* CdY3Al2 in P4/mmm, No. 123: PBEsol computed energy band gap 0.00 eV
* TlAgSe in P4/nmm: PBEsol median optical excitation energy 2.142 eV
* FeNi4 in I4/m: LDA DOS within ~0.4 eV of EF 1.215 states/eV per atom, spin polarisation in the vicinity of the Fermi level -53.91 %, maximum local spin moment 2.634 μ_B
* Mg4Y6AlZn in P2/c, No. 13, 2/2 SL: SevenNet-l3i5 (machine-learned potential) K0 47 GPa
* TaNbRu2Co2Al2 in P-4m2, No. 115, 1/1 SL: PBEsol V/N 13.7 A^3/atom
* Cu2CrSbTe4 in R-3m, No. 166, 1/1 SL: r²SCAN mass per unit volume 5.409 g/cm^3, average nearest-neighbour interatomic distance 2.546 Å, lattice constant a 4.235 Å, lattice parameter c 48.11 Å, average distance from Cr to its 6 nearest neighbors 2.809 Å, average distance from Sb to its 6 nearest neighbors 3.032 Å
* LaCoInGaBi in Pmmm, No. 47, 1/1 SL: r²SCAN DOS within ~0.4 eV of EF 0.584 states/eV per atom, Voigt–Reuss–Hill shear modulus 30.53 GPa, modulus of elasticity (Hill average) 79.98 GPa, Hill-averaged Poisson ratio 0.310, vL (polycrystal) 3.686 km/s, transverse wave speed cT in a polycrystalline solid 1.934 km/s
* MoPt2 in Immm: r²SCAN ΔEf -0.39 eV/atom
* α-W: EAM (force field) K0 308 GPa; vs lab value: bulk modulus = 308 GPa (bcc, earlier compression experiment)
* MgSnN2 in Cm, No. 8: r²SCAN (remark: doubtful) harmonic average of the effective mass of holes over crystal directions 0.572 m_e
* LuGe in Cmcm, No. 63: optB88-vdW ΔEf -0.74 eV/atom
* SrAuSnPb in C2/m, No. 12, 2/2 SL: r²SCAN mass per unit volume 8.686 g/cm^3, average nearest-neighbour interatomic distance 2.960 Å, lattice constant a 20.55 Å, cell length b 4.781 Å, lattice parameter c 9.501 Å, conventional-cell β 90.38 °
* Y2SeSF2 in P2/m, No. 10, 1/1 SL: HSE06 V/N 20.3 A^3/atom
* ZrSnPt2S2Se6 in Pm, No. 6, 2/2 SL: r2SCAN+D3(BJ) harmonic average of the effective mass of holes over crystal directions 0.566 m_e
* CsZnP in P63/mmc: r²SCAN harmonic average of the effective mass of holes over crystal directions 0.222 m_e, Voigt–Reuss–Hill shear modulus 26.90 GPa, modulus of elasticity (Hill average) 65.60 GPa, c11 101.4 GPa, c12 27.53 GPa, c13 9.38 GPa
* In3P2As in I-4m2, No. 119: MACE-MPA-0 (machine-learned potential) ΔEf -0.24 eV/atom
* ordered Mg0.75Zn0.25S in P-43m, No. 215: PBEsol median optical excitation energy 6.599 eV
* NaAgCdS2 in P3m1, No. 156: PET-OMAD-S (machine-learned potential) ΔEf -0.60 eV/atom
* Hf2Au2InGa in R3m, No. 160, 1/1 SL: HLE16 (remark: doubtful) harmonic average of the effective mass of holes over crystal directions 0.701 m_e
* InSH in Pm: LDA electron effective mass m* 0.27 m_e
* BaSiGe in P2/m, No. 10, 1/1 SL: SevenNet-l3i5 (machine-learned potential) Voigt–Reuss–Hill shear modulus 13.33 GPa, modulus of elasticity (Hill average) 36.10 GPa, Hill-averaged Poisson ratio 0.354, vL (polycrystal) 3.508 km/s, transverse wave speed cT in a polycrystalline solid 1.669 km/s, elastic Debye temperature θD 185.1 K
* LaV2Si2C in P4/mmm, No. 123: PBEsol ΔEf -0.67 eV/atom
* Ba8PbGeP2 in P4/mmm, No. 123, 2/2 SL: PBEsol ΔEf -0.67 eV/atom
* BeGa2Te4 in I-4, No. 82: PBEsol electron effective mass m* 0.31 m_e